Calculated properties

At the a study of an altermagnet's splitting in HSE06 (with r2SCAN's k-mesh correction) level, monoclinic MnBeKF6 (C2/c) (remark: from a coarse k-mesh) shows a HSE06 mean altermagnetic band splitting of 0.053 eV.
According to r²SCAN, L21 MnNi2Si has a shear elastic modulus of 40 GPa and an E-modulus of 112 GPa.
According to GGA-PBE, rhombohedral ZrLi2TeO6 (R3) has a mean atomic volume of 11.1 Å^3/atom. Experiment gives it a volume of 10.69 Å³/atom (diffraction).
At the HSE level, tetragonal Li2SiF6 (lithium fluorosilicate) (P4_2/mnm) shows a net magnetization of 0.00 μ_B/atom.
According to r2SCAN+rVV10, Tl2OsO2Cl4 (I4/mmm) has a shear elastic modulus of 10 GPa and an E-modulus of 27 GPa.
According to r²SCAN, CrSiB (Cmcm) (no spin) has a theoretical bandgap of 0.00 eV.
At the GGA-PBE level, orthorhombic CrCsON (Imma) shows a mean atomic volume of 18.2 Å^3/atom.
According to HSE06+D3, tetragonal PbNaIF2 (I4mm) has a theoretical lowest direct bandgap of 4.08 eV, a mass per unit volume of 6.22 g/cm^3 and an E_hull (compound itself excluded from the hull) of 25 meV/atom.